Calculated properties

Compound, Symmetry, System, Method, Remark, Result, measured
Mg-In-Ga compound Mg₆In₂Ga, No. 189, "neutral C interstitial (Cᵢ), 27-atom cell, from the pure elements", DFT (PBEsol), doubtful, formation energy E_f 2.08 eV, -
ordered Mg₀.₅Zn₀.₅Se, No. 26, "(010) slab, 7.1 Å film", HSE06 hybrid DFT, -, specific surface energy 0.43 J/m^2, -
cubic antiperovskite Ba₃SnO, -, -, DFT (PBEsol), -, polycrystalline longitudinal sound velocity 3.704 km/s; shear sound speed (polycrystalline) 2.215 km/s; Debye temperature from elastic wave velocities 230.4 K, -
MoOBr₄, No. 1, -, M06-HF, -, calculated band gap 6.37 eV, -
Sr2SnO2S2, C2/m, "(010) surface, 7.6 Å film", r2SCAN+D3(BJ), -, ionisation energy 4.87 eV, -
yttrium iron palladium silicide YFePdSi₂, No. 119, -, TM, -, calculated band gap 0.00 eV, -
beryllium iron silicide Be₄FeSi, No. 216, "Ru dopant on a Fe site (Ru(Fe)), 1 in 8", DFT (PBEsol), -, energy of substitution -0.50 eV, -
PtS₂Cl₂, No. 12, "2D slab, 4 layers", vdW-DF2, -, calculated band gap 0.69 eV, -
Ru-Ni-Al compound Ru₂NiAl₂, No. 107, "(110) slab, 6.2 Å film", MVS, -, vacuum work function 4.85 eV, -
MgS, P42/mnm, -, SOGGA, -, volume 23.4 Å³/atom, MgS (Fm-3m): volume = 17.61 Å³/atom (diffraction)
Sr2In3GaS8, P222, -, r2SCAN meta-GGA, -, mh* (harmonic average over directions) 0.948 m_0; median of the energy distribution of optical transitions 6.349 eV; SrIn₂S₄–SrGa₂S₄ mixing energy (I422 endmembers as reference) 7.720 meV per atom, -
indium gallium aluminum antimonide InGa₃AlSb₅, No. 8, "(010) slab, 4.4 Å film", r2SCAN meta-GGA, -, specific surface energy 0.45 J/m^2, -